Calculated properties

formula & symmetry & case & theory & remark & result & experimental value \\
\hline
LiCdAuSn & F-43m, #216 & - & WC & - & density of states within about 0.2 eV of the Fermi level 0.264 states/eV per atom; mean Fermi velocity 10.01 10⁵ m/s & - \\
Suzuki-type Li6FeCl8 & - & - & DFT (PBE) & - & density 2.300 g/cm³; mean distance to the nearest neighbour 2.535 Å; lattice constant a 10.32 Å; mean distance from the Fe site to its 6 nearest neighbours 2.482 Å & a = 10.311 Å (neutron powder diffraction) \\
MgZn & Fd-3m, #227 & - & DFT (r2SCAN) & - & density of states within about 0.2 eV of the Fermi level 0.309 states/eV per atom; mean Fermi velocity 11.29 10⁵ m/s & - \\
HfZrS2Se2 & P-3m1, #164 & uniaxial strain ε = +1% along [1-100] & DFT (PBE) & doubtful: the gap is so narrow that the bands may be crossed or inverted & calculated band gap 0.1 eV & - \\
ε-titanium monoxide & - & - & MACE-MPA-0 (machine-learned potential) & - & energy relative to the C2/m structure 60.32 meV/atom & - \\
MnZnTe2 & Cm, #8 & - & hybrid DFT (HSE06) & - & largest spin moment on one atom 4.397 μB & - \\
ZrHfC2 & R-3m, #166 & with the lattice vectors of ZrTaC2 & DFT (r2SCAN) & - & lowest optical phonon at the zone centre (negative if imaginary) 178.3 cm⁻¹ & - \\
CaMnBi2 & P4/nmm, #129 & (110) biaxial strain, ε = -2% & DFT (PBEsol) & - & volume 25 Å³/atom & unstrained CaMnBi2 (P4/nmm): volume = 28.05 Å³/atom (diffraction) \\
Co2OS & P-6m2, #187 & - & DFT (PBEsol) & - & volume 10 Å³/atom & - \\
NiW2 & Fm-3m, #225 & - & DFT (PBE) & - & density of states within about 0.2 eV of the Fermi level 1.269 states/eV per atom; mean Fermi velocity 3.791 10⁵ m/s & - \\
ZrSi3O8 & Fmm2, #42 & uniaxial strain ε = -2% along [001] & rigid-ion Morse (force field) & - & volume 21 Å³/atom & - \\
Al2PAs & R3m, #160 & - & PBE+D4 & - & volume 22 Å³/atom & - \\
Co5Cu3 & P-6m2, #187 & - & PET-OMat-S (machine-learned potential) & - & elastic constant C44 57.82 GPa; Poisson's ratio (Hill average) 0.310; longitudinal speed of sound in a polycrystal 5.418 km/s; transverse speed of sound in a polycrystal 2.844 km/s; elastic Debye temperature 423.3 K & - \\
Ga2SeS & P-6m2 & - & PBE+D3(BJ) & without LO-TO splitting & top optical phonon 341 cm-1 & GaSe0.5S0.5 (alloy, layered hexagonal, P63/mmc): highest zone-centre phonon = 340 cm⁻¹ (Raman spectroscopy) \\
SiGe2N4 & P21/m, #11 & +4.5% shear, axes [001] and [010] & PBE+D3 & - & hole mass (harmonic mean over directions) 1.264 m_e & - \\
GaAlSb2 & Pmc21 & +5.4% shear strain between [100] and [010] & HSE06@PBE & - & calculated smallest direct gap 0.748 eV & - \\